First-principles data

r2SCAN meta-GGA predicts that ScAlN2 [Pna21] has a relative energy vs. the P-6m2 polymorph of -115.7 meV/atom.
GW (G0W0 from PBE) gives TiSiC2 [R3m] a computed band-gap energy of 1.8 eV.
DFT (PBEsol) predicts that BC2P [Pmm2, #25] has a crystallographic density Dx of 3.322 g/cm³, a mean nearest-neighbour (NN) spacing of 1.701 Å, a unit-cell parameter a of 2.836 Å, a length of lattice vector b of 2.845 Å, a lattice constant c of 4.077 Å and a mean bond length between the P site and its 4 nearest neighbours of 1.841 Å.
PET-OMat-S (machine-learned potential) predicts that Cr2MoSi6 [C222, #21] (biaxially strained by +0.5% in the (001) plane) has a V/N of 13 Å^3/atom.
PET-MAD-S 1.6 (machine-learned potential) gives CdSiMoO6 [P312, #149] an incompressibility of 148 GPa.
revPBE gives TiZnCdSe4 [I-4, #82] (biaxially strained by -1.5% in the (001) plane) a computed band-gap energy of 0.8 eV.
DFT (PBE) gives NbSiC2 [P3m1, #156] (P3m1 ordering, 25% unlike pairs) a DOS within ~0.4 eV of EF of 0.293 states/eV per atom and an energy difference ΔE with respect to the P63mc ordered configuration of -102.7 meV/atom.
DFT (PBE) gives Pb6SeTe5 [C2/m, #12] (biaxially strained by +1.2% in the (100) plane) a computed band-gap energy of 0.6 eV.
DFT (PBE) predicts that TaScO4 [Cmmm, #65] has a unit-cell parameter a of 6.720 Å, a length of lattice vector b of 6.940 Å, a lattice constant c of 3.137 Å, a crystallographic density Dx of 6.580 g/cm³ and a mean nearest-neighbour (NN) spacing of 2.013 Å.
As measured, Ta2N (hexagonal) has a formation enthalpy of -272.4 kJ/mol (298 K). DFT (PBEsol) predicts that Ta2N [I41/amd, #141] has a formation energy of -1.0 eV atom⁻¹.
PBE+U gives Co3InFeO6 [Cm] a V/N of 12 Å^3/atom.
Experimentally, unstrained NaNO3 (R-3c) has a static permittivity of 6.85 (powder, 292 K, radio-frequency dielectric measurement). DFT (PBEsol) gives nitratine (NaNO3) [R-3c, #167] (biaxially strained by +2.4% in the (0001) plane) an ε(0) of 6.
PBE+D3(BJ) predicts that WTaS2Se2 [P3m1, #156] (biaxially strained by +2.4% in the (0001) plane) has a DOS within ~0.2 eV of EF of 0.433 states/eV per atom, a strain energy per atom of 16.40 meV/atom and an average in-plane stress (σxx + σyy)/2 (tensile > 0) of 5.500 GPa.
When Ta (Im-3m) is measured, the volume is 18.01 Å³/atom (diffraction). SCAN gives α-Ta a V/N of 18 Å^3/atom.
r2SCAN meta-GGA predicts that V3WSi2Ge2 [Pm, #6] (+1.5% shear, axes [010] and [100]) has a mean nearest-neighbour (NN) spacing of 2.519 Å, a minimum first-shell coordination distance d_min of Si of 2.499 Å and a longest Si bond length in the first coordination shell of 3.063 Å.
MS2 gives SiGa [I-4m2] (remark: doubtful: it includes the strain energy of another functional's geometry) a formation energy of 0.4 eV atom⁻¹.
DFT (PBE) predicts that ordered Sn0.5Ge0.5Te [C2/m, #12] (ordered, space group C2/m) has a computed band-gap energy of 0.2 eV.
rev-vdW-DF2 gives ordered Sn0.5Ge0.5Se [Pmc21, #26] (biaxially strained by -0.5% in the (001) plane) a V/N of 25 Å^3/atom.
DFT (PBEsol) gives Ir2FeMoB2 [Pmn21, #31] (biaxially strained by +2% in the (010) plane) a unit-cell parameter a of 3.402 Å, a length of lattice vector b of 5.932 Å, a lattice constant c of 6.791 Å, a crystallographic density Dx of 13.52 g/cm³, a mean nearest-neighbour (NN) spacing of 2.262 Å and a minimum first-shell coordination distance d_min of Ir of 2.152 Å.
DFT (PBE) gives Ni2HgSi [P4/mmm] (at 16 GPa) a unit-cell parameter a of 2.783 Å, a lattice constant c of 6.395 Å, a crystallographic density Dx of 11.60 g/cm³, a mean nearest-neighbour (NN) spacing of 2.442 Å, a minimum first-shell coordination distance d_min of Ni of 2.334 Å and a longest Ni bond length in the first coordination shell of 2.783 Å.
DFT (PBEsol) predicts that Nb2C [P-3m1, #164] (biaxially strained by +0.5% in the (0001) plane) (remark: without LO-TO splitting) has a top zone-centre optical mode of 625 1/cm.
DFT (PBEsol) gives Nb2HfCN2 [P3m1, #156] a formation energy of -1.2 eV atom⁻¹.
When ZnO (P63mc) is measured, the highest zone-centre phonon is 552 cm⁻¹ (the silent B1 mode, at 10 K, by inelastic neutron scattering, on a single crystal). DFT (PBE) gives ZnO [F-43m, #216] (remark: without LO-TO splitting) a top zone-centre optical mode of 359 1/cm.
DFT (PBE) predicts that Mo2HfN3 [P-3m1, #164] has a formation energy of -0.7 eV atom⁻¹.